Calculated properties

crystal; space group; system; method; remark; result; experiment
ordered W0.5Mo0.5Ge0.5Si1.5; P4mm; Ge(Mo)[0], 24-atom host supercell; DFT (r2SCAN); -; N(E) within ~0.4 eV of EF 0.285 states/eV per atom; -
(11-20)-oriented Mg2InN surface; R-3m; film thickness 9.6 Å; optB88-vdW; doubtful: it includes the strain energy of another functional's geometry; surface formation energy 1.26 J/m²; -
(10-11)-oriented V4Cr surface; R-3m; film thickness 3.4 Å; r2SCAN+rVV10; -; calculated bandgap energy 0.00 eV; -
L12 TiPt3; -; -; DFT-PBEsol; -; volume per atom 14.8 Å3/atom; volume = 14.80 Å³/atom (diffraction)
Ag7AuAl2Sb; Cm; -; SOGGA11; -; formation energy per atom -0.08 eV per atom; -
Hf2TiNi; P4/mmm; -; DFT (r2SCAN); -; "a 3.128 Å; cell parameter along the c axis 7.199 Å; mass density 10.93 g/cc; mean nearest-neighbour distance 2.798 Å; minimum nearest-neighbour distance 2.742 Å"; -
(1 1 0)-oriented V5Pd surface; C2/m; film thickness 11.4 Å; HISS; -; N(E) within ~0.2 eV of EF 0.581 states/eV per atom; -
Y3Ir2RhZn3; P-62m; Pd(Ir), x_Pd = 25%; revTPSS; -; N(E) within ~0.4 eV of EF 0.542 states/eV per atom; -
RbLi2InCl6; R-3; H(i)[0], 30-atom host supercell; DFT (r2SCAN); -; "net spin magnetic moment per cell 1 Bohr magnetons; maximum atom-resolved spin moment 0.315 Bohr magnetons"; -
MoPd6Al; P4/mmm; W substituting for Mo, 1 in 4; r2SCAN+rVV10; -; substitutional energy 0.02 eV; -
(1 1 0)-oriented Pd2Au2Cu surface; C2/m; film thickness 7.1 Å; DFT-PBEsol; -; E_vac − EF 4.98 eV; -
Zr6IrSn2; P-62m; -; DFT (LDA); -; N(E) within ~0.4 eV of EF 1.029 states/eV per atom; -
Co3CuAl4; P4/mmm; Cu(Al)[0] (8-fold site), 32-atom host supercell; LAK; -; N(E) within ~0.4 eV of EF 0.337 states/eV per atom; -
Mg4ScZn5; P4/mmm; -; DFT (r2SCAN); -; volume per atom 17.5 Å3/atom; -
Hf2Mn3Ge; P63/mmc; -; SevenNet-0 (machine-learned potential); doubtful: the cell is unstable against strain in DFT; "Hill shear modulus 49.57 GPa; E_VRH 133.3 GPa; C11 191.1 GPa; C12 98.96 GPa; C13 113.5 GPa; C33 275.4 GPa"; -
ordered Mg0.8Zn0.2S0.2Te0.2Se0.6; P1; -; DFT (r2SCAN); -; average nearest-neighbor distance around Te (CN = 4) 2.755 Å; -
CaLa3Te4; Cmmm; Va(Te)[0] (next to 1 Ca and 5 La), 32-atom host supercell; optB88-vdW; -; N(E) within ~0.4 eV of EF 0.559 states/eV per atom; -
(1 0 0)-oriented Zr2Co2Al surface; P4/mbm; film thickness 10.3 Å; hybrid DFT (HSE06); -; calculated bandgap energy 0.00 eV; -
(1 0 0)-oriented YFeIrSi2 surface; I-4m2; film thickness 4.0 Å; r2SCAN+SOC; -; magnetization M 0.56 μB per atom; -
Fe2Co5Ni4Pd; C2/m; -; DFT-PBEsol; -; "average nearest-neighbor distance around Ni (CN = 12) 2.477 Å; average nearest-neighbor distance around Pd (CN = 12) 2.551 Å"; -
VSiC2; P3m1; P substituting for Si (site 2 of 3), 1 in 12; DFT (r2SCAN); -; N(E) within ~0.4 eV of EF 0.351 states/eV per atom; -
BiSbSeTe2; Cm; sheet, 1 layer; rev-vdW-DF2; -; cleavage energy 0.35 J/m²; -
(11-20)-oriented Ru3RhCo3 surface; R3m; film thickness 3.9 Å; DFT (r2SCAN); doubtful; surface formation energy 2.62 J/m²; -
ordered Al1.75Ga0.25NP; P1; -; hybrid DFT (HSE06); -; mixing enthalpy with respect to Cm Ga2NP and Cm Al2NP 17.98 meV per atom; -